Calculated properties

- CoNi3Si8 (space group No. 221), +1.6% biaxial strain in the (110) plane: DFT-PBEsol volume 13 Å^3/atom
- cubic zirconium(IV) oxide (space group No. 225): DFT-PBE volume 11 Å^3/atom; vs experiment: volume 10.99 Å³/atom (diffraction)
- C3Si2 (space group No. 160): DFT-PBE volume 10 Å^3/atom
- ZrW2 (space group Fd-3m), -3.6% biaxial strain in the (001) plane: MACE-MPA-0 (machine-learned potential) volume 18 Å^3/atom; vs experiment: unstrained ZrW2 (Fd-3m): volume 18.40 Å³/atom (diffraction)
- TaNbP2 (space group P-6): DFT-PBEsol volume 18 Å^3/atom
- CoCu (space group No. 187): DFT-PBE volume 11 Å^3/atom
- stannite-type Cu2HgGeS4, +0.75% biaxial strain in the (001) plane: SevenNet-0+D3(BJ) (machine-learned potential) volume 20 Å^3/atom; vs experiment: unstrained Cu2HgGeS4 (I-42m): volume 19.84 Å³/atom (diffraction)
- Au2CuSn3 (space group No. 164), +1% uniaxial strain along [1-100]: DFT-PBEsol volume 21 Å^3/atom
- CuH4CoO4 (space group No. 2): rVV10 volume 8 Å^3/atom
- BaO2 (space group Pnma): DFT (r2SCAN) volume 17 Å^3/atom; vs experiment: BaO2 (I4/mmm): volume 16.52 Å³/atom (diffraction)
- VW2Ge3Si3 (space group No. 8): DFT-PBEsol volume 14 Å^3/atom
- GdFeO3-type barium zirconium trisulfide, +3% biaxial strain in the (100) plane: PET-OMAD-S (machine-learned potential) volume 24 Å^3/atom
- copper thiogallate (space group No. 156), -3% biaxial strain in the (0001) plane: DFT-PBEsol volume 18 Å^3/atom; vs experiment: unstrained CuGaS2 (I-42d): volume 18.75 Å³/atom (diffraction)
- Sc2Cr3Si5 (space group No. 72): DFT-PBE volume 15 Å^3/atom
- zinc-blende gallium monoarsenide: LAK volume 24 Å^3/atom; vs experiment: volume 22.59 Å³/atom (diffraction)
- Hf2TiSiO8 (space group I-4m2): optB88-vdW volume 11 Å^3/atom
- SnO2 (space group P3221): PET-OMAD-S+D3(BJ) (machine-learned potential) volume 15 Å^3/atom; vs experiment: SnO2 (P42/mnm): volume 11.91 Å³/atom (diffraction)
- Ga2AlAs3 (space group No. 44): PET-OMAD-S (machine-learned potential) volume 23 Å^3/atom
- Ba2ZrMoO6 (space group No. 225), -2.4% uniaxial strain along [111]: DFT (LDA) volume 13 Å^3/atom
- clinopyroxene magnesium metagermanate: PET-MAD-S 1.6 (machine-learned potential) volume 11 Å^3/atom; vs experiment: volume 10.88 Å³/atom (293 K, diffraction)
- Ni2GaAs (space group No. 26): DFT-PBE volume 14 Å^3/atom
- NdFeP3 (space group No. 57): DFT-PBE volume 17 Å^3/atom
- BeAl (space group P-6m2), at 8 GPa: PBE+D3(BJ) volume 11 Å^3/atom
- GaAl2BN4 (space group P-6m2): PBE+D3(BJ) volume 12 Å^3/atom